DFT results

With DFT-PBEsol, we obtain for the marcasite-type OsP2 (010) surface (8.8 Å thick) a calculated bandgap of 0.00 eV. Experiment gives bulk OsP2 (Pnnm) a band gap of 1.13 eV (powder, 298 K, diffuse reflectance).
Calculations on monoclinic CSi2N4 (P2_1/m, no. 11) with HSE06@PBE yield a calculated bandgap of 3.62 eV.
With revPBE, we obtain for SrBaZr2O6 (P4/mmm) a calculated bandgap of 3.32 eV.
Calculations on the hexagonal close-packed Ni (0001) surface (8.0 Å thick) with DFT-PBEsol yield a calculated bandgap of 0.00 eV. In the lab, bulk Ni (Fm-3m) shows a band gap of 0 eV (a metal, no gap).
Calculations on a free-standing 2D crystal of monoclinic Mo2S3Se (C2/m, no. 12) (2-layer) with r²SCAN+D3(BJ) yield a calculated bandgap of 1.36 eV. As measured, Mo2S3Se (alloy, P63/mmc) has an optical gap of 1.79 eV (1 layer, photoluminescence).
Calculations on the (11-20) surface of BaSrNF (R3m) (3.8 Å film) with HSE06@PBE yield a calculated bandgap of 1.32 eV.
With DFT-HSE06, we obtain for Ga-jadeite (NaGaSi2O6) a calculated bandgap of 6.04 eV.
Calculations on a free-standing 2D crystal of orthorhombic GeS (3-layer) with PBE0@PBE yield a calculated bandgap of 2.60 eV. Experiment gives GeS (Pnma) a band gap of 1.6 eV (nanostructure, 60 layers, absorption edge).
With HSE06@PBE, we obtain for rhombohedral ReAg2Cl6 (R-3, no. 148) a calculated bandgap of 2.29 eV.
Calculations on a free-standing 2D crystal of hexagonal InGaS2 (P6_3mc, no. 186) (layer count 1) with HSE06@PBE yield a calculated bandgap of 2.85 eV.
Calculations on orthorhombic CsRb6Na5O12 (Pmm2, no. 25) with HSE06@PBE yield a calculated bandgap of 3.15 eV.
Calculations on AlN (F-43m) with DFT-PBE yield a calculated bandgap of 3.32 eV. When it is measured, the band gap is 5.4 eV (zincblende, indirect).